Simulation summary

| formula | space group | case | theory | remark | workfunction [eV] | measured |
|---|---|---|---|---|---|---|
| AuGe2 | - | (311) film, about 8 Å thick, with In for the outermost Ge | PBE | - | 4.1 | - |
| orthorhombic titanium monoboride(001) slab | Pnma, #62 | 9.1 Å slab | PBE | - | 3.7 | - |
| GaSBr | - | As substituting for S in a sheet, 8.33% As | PBEsol+D3(BJ) | doubtful | 6.0 | - |
| orthorhombic TiMoSi$_4$(110) slab | F222, #22 | 8.2 Å slab | PBEsol | - | 4.1 | - |
| trigonal Te | P3221 | (0001) surface, 21.8 Å film | PBE | - | 4.6 | Te (P3121): work function = 4.95 eV |
| monoclinic IrPtSi$_2$(010) slab | P2$_1$/m, #11 | 3.5 Å slab | PBEsol | - | 4.7 | - |
| galena (PbS) | Fm-3m | (110) surface, 10.4 Å film | PBEsol | doubtful | 4.3 | PbS (Fm-3m): work function = 4.8 eV |
| trigonal VSeTe | P-3m1, #164 | two-dimensional (2D) nanosheet, 2L | LDA | - | 5.1 | - |